Calculated properties

Formula	Space group	Case	Method	Volume [Å³/atom]	expt.
Ti2TaNbCo8	R3m	at 7.5 GPa	GGA-PBE	12.0	-
half-Heusler MgAuSn	F-43m	-	PET-OMat-S (machine-learned potential)	23.1	volume 21.95 Å³/atom (diffraction)
Al10MoW	P312, no. 149	at 8 GPa	EAM (force field)	15.5	-
Heusler MnNi2Sn	-	-	GGA-PBE	13.9	volume 13.85 Å³/atom (diffraction)
La2YAl3O9	Cmmm	-	r²SCAN	10.5	-
A15 Mo3Si	Pm-3n	-	LAK	15.1	volume 14.64 Å³/atom (diffraction)
barium titanium oxide	I4/m, no. 87	-	GGA-PBE	15.7	BaTiO3 (R3m): volume 12.83 Å³/atom (diffraction)
Eu2ZnSe3	I4/mmm	-	rev-vdW-DF2	26.0	-
Au2In2O3S3	C2, no. 5	+2% biaxial strain in the (100) plane	SevenNet-0 (machine-learned potential)	19.4	-
Hf2N5V3	R-3m, no. 166	-	GGA-PBEsol	9.6	-
CaSnO3	P4mm	-	r²SCAN	13.2	CaSnO3 (Pm-3m): volume 10.97 Å³/atom (diffraction)
Ba2O6TaTi	P4/mmm, no. 123	-	GGA-PBE	13.6	-
MgCdSn2Se4	Cmmm	-1.6% uniaxial strain along [001]	GGA-PBE	25.0	-
dyscrasite (Ag3Sb)	Pmm2, no. 25	-0.5% biaxial strain in the (001) plane	PET-OMAD-S (machine-learned potential)	18.8	unstrained Ag3Sb (Pmm2): volume 18.93 Å³/atom (diffraction)
Al2Cu	I4/mmm, no. 139	at 9 GPa	SevenNet-0 (machine-learned potential)	13.4	Al2Cu (I4/mcm) at ambient pressure: volume 14.96 Å³/atom (diffraction)
Ta3NbC4	C2/m	+2% biaxial strain in the (001) plane	r²SCAN	11.5	-
BiKO6Ti2	Amm2, no. 38	-	GGA-PBE	12.8	-
Mg2Pt	P6_222, no. 180	-	r²SCAN	18.7	-
Ca2MgCr2O7	Cmc21	-	PBE+U	11.2	-
ReS3SeW	P3m1, no. 156	-	vdW-DF	20.3	-
MoP4TaW2	Pmm2, no. 25	+1% uniaxial strain along [100]	SevenNet-0 (machine-learned potential)	14.9	-
Cu6Pt	R-3m, no. 166	-1% biaxial strain in the (0001) plane	r²SCAN	12.1	-
Ti	P6/mmm	-	CHGNet 0.3.0 (machine-learned potential)	17.4	Ti (P63/mmc): volume 17.66 Å³/atom (diffraction)
TiNb3Co8	P-4m2	-1.5% biaxial strain in the (001) plane	GGA-PBE	12.4	-